Calculated properties

1. CdTiGa<sub>2</sub> (P4/mmm): PBEsol atomic volume 16.3 Å^3/atom
2. LiLaCu<sub>2</sub>P<sub>2</sub> (P-3m1): PBEsol atomic volume 15.6 Å^3/atom
3. HfTiPd<sub>6</sub> (P4/mmm), 1/1 superlattice: PBEsol atomic volume 15.0 Å^3/atom
4. WPtRhCo (Ama2), 1 + 1 superlattice: r2SCAN atomic volume 13.8 Å^3/atom
5. TaRh (Pmma): AM05 atomic volume 15.5 Å^3/atom
6. Zn<sub>2</sub>CrWN<sub>4</sub> (P3m1), 1/1 superlattice: WC atomic volume 9.9 Å^3/atom
7. LaYIr<sub>2</sub>AlGa<sub>2</sub> (Cm), 2/2 superlattice: r2SCAN atomic volume 19.8 Å^3/atom
8. BaHgGe (P63/mmc): r2SCAN atomic volume 30.4 Å^3/atom
9. NbCoNi4 (F-43m): PBEsol atomic volume 11.5 Å^3/atom
10. Cd<sub>5</sub>Y (Cmmm): r2SCAN atomic volume 22.8 Å^3/atom
11. LaCoGe<sub>3</sub> (I4mm): PBEsol atomic volume 18.1 Å^3/atom [measured: volume 18.67 Å³/atom (diffraction)]
12. LaCuHgAu (C2/m), 2/2 superlattice: HISS atomic volume 22.9 Å^3/atom
13. Sr<sub>2</sub>Ag<sub>2</sub>PBi (P3m1): PET-MAD-S 1.6 (machine-learned potential) atomic volume 26.8 Å^3/atom
14. YGe<sub>2</sub> (P6/mmm): r2SCAN+D3(BJ)+SOC atomic volume 21.1 Å^3/atom
15. Ca<sub>2</sub>VO<sub>3</sub> (P-3m1): MACE-MPA-0 (machine-learned potential) (remark: not the ground state) atomic volume 12.7 Å^3/atom
16. AlInB<sub>4</sub> (Pmmm), 1/1 superlattice: PET-OMAD-S (machine-learned potential) atomic volume 10.1 Å^3/atom